Task: estimate the HSE06+D3 result for C20H16Br2 in P-1, #2.
Answer: lattice parameter along the a axis 4.439 angstrom, b 7.495 angstrom, lattice constant c 12.51 angstrom, D_calc 1.706 g/cm3, average nearest-neighbor distance 1.180 angstrom and shortest H–X distance (X in the first shell) 1.082 angstrom

Q: What does HSE06 give for CsRb3P2Br10 in Pmm2, #25 (at 1 GPa)?
A: The lattice parameter along the a axis is 7.715 angstrom, the b is 7.752 angstrom, the lattice constant c is 9.327 angstrom, the D_calc is 3.722 g/cm3, the average nearest-neighbor distance is 2.740 angstrom and the shortest Rb–X distance (X in the first shell) is 3.550 angstrom.

Q: What does r2SCAN give for B19 WIr in Pmma?
A: The lattice parameter along the a axis is 4.452 angstrom, the b is 2.769 angstrom, the lattice constant c is 4.826 angstrom, the D_calc is 20.99 g/cm3, the average nearest-neighbor distance is 2.720 angstrom and the shortest W–X distance (X in the first shell) is 2.720 angstrom.
Measurements on it find a = 4.452, b = 2.76, c = 4.811 Å (diffraction, on the paper's own axes).

Task: estimate the r2SCAN result for OsRuRh8 in P2/m, #10.
Answer: lattice parameter along the a axis 4.651 angstrom, b 2.685 angstrom, lattice constant c 11.10 angstrom, D_calc 13.48 g/cm3, average nearest-neighbor distance 2.668 angstrom and conventional-cell β 98.05 deg